Compound  Symmetry  System  Functional  Remark  Theoretical electronic band gap [eV]  measured
YScAl4N6  Cm  on the lattice of YScGa4N6  PBEsol0  -  4.52  -
MoSi7C8  No. 160  ε_[0001] = -0.5%, uniaxial  r²SCAN  -  0.00  -
W4Se5S3  No. 8  biaxially strained by -2.4% in the (100) plane  HSE06+D3(BJ)  -  1.40  -
Ga3P2As  Imm2  -  HSE06  doubtful: the step to a band edge, which was taken from another method's bands, may not hold here  2.27  -
LiNbO2  P63/mmc  +0.5% biaxial strain in the (0001) plane  HSE06@PBE  -  2.34  -
SnZnCs6S6  No. 8  biaxially strained by -2.4% in the (100) plane  GGA-PBEsol  -  1.95  -
half-Heusler titanium cobalt antimonide  No. 216  +2.4% equibiaxial strain in (111), other strain components zero  GW (G0W0@PBE)  -  1.29  -
orthorhombic tridymite (SiO2)  C2221  -2.4% biaxial strain in the (001) plane  PBE+D3(BJ)  -  5.75  unstrained SiO2 (amorphous, fused silica): band gap = 8.9 eV
molybdenum(IV) selenide  -  two-dimensional (2D) nanosheet, both in-plane lattice constants changed by -3%  GGA-PBE  -  1.44  -
Mo3TaN4  No. 164  with the lattice vectors of VMo3N4  GGA-PBE  -  0.00  -
cubic strontium titanium trioxide  -  biaxially strained by +0.75% in the (001) plane  HSE06  -  3.28  unstrained SrTiO3 (perovskite, Pm-3m): band gap = 3.25 eV (ellipsometry)
Cr3Si-type PtV3  -  biaxially strained by +3% in the (110) plane  revPBE  -  0.00  unstrained PtV3 (A15, Pm-3n): band gap = 0 eV (a metal, no gap)
Ge2SbS2I3  No. 63  at 1 GPa  HSE06@PBE  -  1.34  -
NiPt2VSi2  No. 26  with the lattice vectors of VCo2NiSi2  GGA-PBE  -  0.00  -
SbAlPAs  Cc  -  GGA-PBEsol  -  0.00  -
TaVSiN  No. 160  at 1.5 GPa  GGA-PBE  -  0.00  -